Simulation summary

PET-OMAD-S (machine-learned potential) run on Au3CdPb in P3m1, No. 156 finished: formation energy = 0.0 eV/atom
r2SCAN run on HfTi6N7 in I4/mmm finished: formation energy = -2.0 eV/atom
PBEsol run on Pb2Si4CGe5 in P3m1 finished: formation energy = 0.4 eV/atom
r2SCAN run on K5LiS6 in Amm2, No. 38 (remark: doubtful: it includes the strain energy of another functional's geometry) finished: formation energy = -1.1 eV/atom
PET-OMat-S (machine-learned potential) run on MoTiN2 in P4/mmm, No. 123 finished: formation energy = -0.9 eV/atom
SCAN run on In4GaAlAs6 in P3m1 (remark: doubtful: it includes the strain energy of another functional's geometry) finished: formation energy = -0.4 eV/atom
PBE run on HfZr2TiO8 in P-4m2, No. 115 (remark: doubtful: it includes the strain energy of another functional's geometry) finished: formation energy = -3.3 eV/atom
PBEsol run on beta-Nb2N (remark: doubtful) finished: formation energy = -1.1 eV/atom; vs experiment: formation enthalpy = -0.8832 eV/atom (298.15 K, combustion bomb calorimetry)